{"formula": "Mo3Ag", "sg": "Immm", "xc": "DFT (PBEsol)", "Poisson's ratio (Voigt–Reuss–Hill average)": 0.353, "longitudinal wave speed cL in a polycrystal [km s⁻¹]": 5.627, "polycrystalline transverse sound velocity [km s⁻¹]": 2.685, "Debye temperature ΘD from the average sound velocity [K]": 359.4}
{"formula": "Mg2Zn2S3Se", "sg": "Pm", "xc": "HSE06 hybrid DFT", "calculated lowest direct bandgap [eV]": 3.389}
{"formula": "A15 Ta3Sn", "xc": "r2SCAN meta-GGA", "cell length a [Å]": 5.295, "ρ [g cm⁻³]": 14.80, "⟨dNN⟩ [Å]": 2.725, "d_min(Sn–first shell) [Å]": 2.960, "maximum first-shell Sn–neighbour separation r_max [Å]": 2.960, "experiment": "a = 5.278 Å (X-ray diffraction)"}
{"formula": "lithium niobate-type MgTiO3", "case": "+2% biaxial strain in the (10-10) plane", "xc": "HSE06 hybrid DFT", "mean atomic volume [Å³/atom]": 10.4, "experiment": "unstrained MgTiO3 (R-3): volume 10.25 Å³/atom (diffraction)"}
{"formula": "ordered Mg0.2Cd0.8O", "sg": "I-4", "xc": "r²SCAN+D4", "remark": "doubtful", "mean clamped-ion dielectric constant": 5.217, "isotropically averaged refractive index n(λ → ∞)": 2.284}
{"formula": "Be2Cd2HgSe5", "sg": "R3m", "xc": "DFT (PBEsol)", "C33 [GPa]": 126.7, "C44 [GPa]": 16.77, "Poisson's ratio (Voigt–Reuss–Hill average)": 0.346, "longitudinal wave speed cL in a polycrystal [km s⁻¹]": 3.745, "polycrystalline transverse sound velocity [km s⁻¹]": 1.818, "Debye temperature ΘD from the average sound velocity [K]": 212.3}
{"formula": "SnSe2O6", "sg": "P21/c", "xc": "SCAN+rVV10", "formation energy per atom [eV/atom]": -1.23}
{"formula": "Ge4C", "sg": "R3m", "case": "+3% biaxial strain in the (0001) plane, other dimensions held", "xc": "DFT (PBEsol)", "minimum optical phonon frequency ω_min at the Γ point (imaginary modes negative) [cm^-1]": 49.93}
{"formula": "ordered EuCuSi0.5Ge0.5", "sg": "P-6m2", "case": "on the lattice of Ca2Cu2SiGe", "xc": "HISS", "remark": "doubtful: it relaxed to a cell whose proportions differ from the given one's by over 8%", "minimum optical phonon frequency ω_min at the Γ point (imaginary modes negative) [cm^-1]": 78.14}
{"formula": "Rb2AuCuTe2", "sg": "C2/m", "xc": "r2SCAN meta-GGA", "minimum optical phonon frequency ω_min at the Γ point (imaginary modes negative) [cm^-1]": 15.48}
{"formula": "GaAs", "sg": "P42/mnm", "case": "+3.6% biaxial strain in the (001) plane, other dimensions held", "xc": "PET-OMat-S (machine-learned potential)", "minimum optical phonon frequency ω_min at the Γ point (imaginary modes negative) [cm^-1]": 39.14}
{"formula": "Li3VS2Se2", "sg": "Cmm2", "xc": "DFT (PBEsol)", "formation energy per atom [eV/atom]": -1.01}